hexagonal-diamond Ge (space group P63/mmc) by r²SCAN => unit-cell edge length a 3.997 Å, lattice parameter c 6.603 Å, density 5.282 g cm⁻³, average nearest-neighbour interatomic distance 2.452 Å, average bond length from Ge to its 4 closest atoms 2.457 Å [measured: Ge (P63/mmc): a = 3.986, c = 6.577 Å (nanostructure, synchrotron X-ray diffraction); Ge (diamond, Fd-3m): density = 5.3 g/cm³ (300 K)]
trigonal CoAg₄Cu₃ (space group P3m1) by PBEsol => unit-cell edge length a 2.721 Å, lattice parameter c 17.56 Å
La3Rh4Ga2 (space group C2/m) by r²SCAN => unit-cell edge length a 10.44 Å, b 4.236 Å, lattice parameter c 8.663 Å
monoclinic MgSnGe₂O₇ (space group C2), S(O) (site 3 of 4), doped with 14.3% sulfur by HSE06 => unit-cell edge length a 7.315 Å, b 8.399 Å, lattice parameter c 4.929 Å, average distance from the impurity site to the 2 nearest atoms 2.200 Å, ΔV_atom/V_atom 8.502 %
orthorhombic CdZnSeTe (space group I2₁2₁2₁) by HSE06 => unit-cell edge length a 6.109 Å, b 6.111 Å, lattice parameter c 24.75 Å
trigonal InSiTe₃ (space group P-31m), S(Si), 1 of 6 replaced by r²SCAN+D3(BJ) => unit-cell edge length a 7.129 Å, lattice parameter c 7.120 Å, average distance from the impurity site to the 4 nearest atoms 2.610 Å, ΔV_atom/V_atom -0.115 %
monoclinic Pt₂Pd₂Ni₅ (space group C2/m) by r²SCAN => unit-cell edge length a 11.02 Å, b 3.756 Å, lattice parameter c 5.847 Å, density 12.98 g cm⁻³, average nearest-neighbour interatomic distance 2.518 Å, cell angle beta (conventional cell) 108.5 degrees
tetragonal Ti₃Sb (space group I4/mmm) by r²SCAN => unit-cell edge length a 4.064 Å, lattice parameter c 8.650 Å
tetragonal MnAu₂Al (space group P4/mmm) by r²SCAN (remark: not the ground state) => unit-cell edge length a 4.333 Å, lattice parameter c 3.462 Å
monoclinic Cd₄Zn₃SeS₆ (space group C2), dopants close together by HSE06 => unit-cell edge length a 5.699 Å, b 40.43 Å, lattice parameter c 5.700 Å, closest separation of the Se atom pair 3.915 Å
WV2O6 (space group P42/mnm), Al substituting for V, 1 in 8 by r²SCAN => unit-cell edge length a 4.599 Å, lattice parameter c 8.856 Å, average distance from the impurity site to the 6 nearest atoms 1.919 Å, ΔV_atom/V_atom -1.074 %
tetragonal Ti₄NbGa₃ (space group I4/mmm), Al(Ga) (14-fold site), 1 of 12 replaced by r²SCAN => unit-cell edge length a 4.403 Å, lattice parameter c 13.19 Å, average distance from the impurity site to the 14 nearest atoms 2.944 Å, ΔV_atom/V_atom 0.188 %
Cu2ZnSnO4 (space group Pmm2), Al substituting for Zn, 1 in 4 by r²SCAN+D3(BJ) => unit-cell edge length a 5.398 Å, b 10.88 Å, lattice parameter c 4.082 Å, average distance from the impurity site to the 4 nearest atoms 1.807 Å, ΔV_atom/V_atom -0.602 %
monoclinic Hf₄SiC₂ (space group P2₁/m), Ge(C), 1 of 8 replaced by r²SCAN => unit-cell edge length a 3.444 Å, b 11.67 Å, lattice parameter c 5.834 Å, average distance from the impurity site to the 6 nearest atoms 2.544 Å, ΔV_atom/V_atom 3.796 %
orthorhombic BaSr₂InGaSn₂ (space group Imm2) by r²SCAN => unit-cell edge length a 4.593 Å, b 5.045 Å, lattice parameter c 20.61 Å, density 5.109 g cm⁻³, average nearest-neighbour interatomic distance 3.056 Å, average bond length from Ba to its 7 closest atoms 3.536 Å
Ca2Rh3Pt (space group R-3m), Ag substituting for Rh, 1 in 12 by r²SCAN => unit-cell edge length a 5.322 Å, lattice parameter c 13.20 Å, average distance from the impurity site to the 6 nearest atoms 2.728 Å, ΔV_atom/V_atom 1.125 %